Simulation summary

1. hexagonal GeSb4Te7 (P-3m1): rVV10 average volume per atom 33.1 Å³/atom
2. tetragonal perovskite BTO, under uniaxial strain of +1% in the [100] direction: PBEsol average volume per atom 12.7 Å³/atom; vs expt.: unstrained BaTiO3 (P4mm): volume 12.81 Å³/atom (298 K, diffraction)
3. cubic Ru$_2$BaSrO$_6$ (Fm-3m): PBE average volume per atom 12.8 Å³/atom
4. AgAuMn2F6 (P-1): PBE+U average volume per atom 14.6 Å³/atom
5. D022 TaAl3 (I4/mmm), at 8 GPa: SCAN average volume per atom 14.7 Å³/atom; vs expt.: TaAl3 (I4/mmm) at ambient pressure: volume 15.75 Å³/atom (293 K, diffraction)
6. hexagonal CuNa$_2$LiS$_2$ (P-6m2): AM05 average volume per atom 17.8 Å³/atom
7. tetragonal perovskite PTO: PBE average volume per atom 14.1 Å³/atom; vs expt.: volume 12.68 Å³/atom (298 K, diffraction)
8. orthorhombic ordered Ga$_{0.5}$In$_{0.5}$P (Ima2): PBEsol average volume per atom 22.7 Å³/atom
9. YAlO3 (R32), at 4 GPa: PBE average volume per atom 11.4 Å³/atom; vs expt.: YAlO3 (P63/mmc) at ambient pressure: volume 12.34 Å³/atom (diffraction)
10. tetragonal MoLaCsO$_5$ (P4/nmm), pressurized to 6 GPa: PBE average volume per atom 17.0 Å³/atom
11. CsKSnCl6 (I-4m2): PBEsol average volume per atom 29.1 Å³/atom
12. rhombohedral ordered InTe$_{0.5}$Se$_{0.5}$ (R3m): PET-OMat-S+D3(BJ) (machine-learned potential) average volume per atom 32.3 Å³/atom
13. monoclinic WSiC$_2$ (Pm): PBE average volume per atom 11.8 Å³/atom
14. trigonal SnVZr$_2$Se$_8$ (P-3m1): PBE+D3(BJ) average volume per atom 23.3 Å³/atom
15. cubic calcium chloride (Fm-3m): PBE+D4 average volume per atom 25.0 Å³/atom; vs expt.: CaCl2 (Pnnm): volume 28.09 Å³/atom (diffraction)
16. monoclinic ordered Sn$_{0.75}$Ge$_{0.25}$O$_2$ (P2), under uniaxial strain of +1% in the [010] direction: PBE average volume per atom 12.0 Å³/atom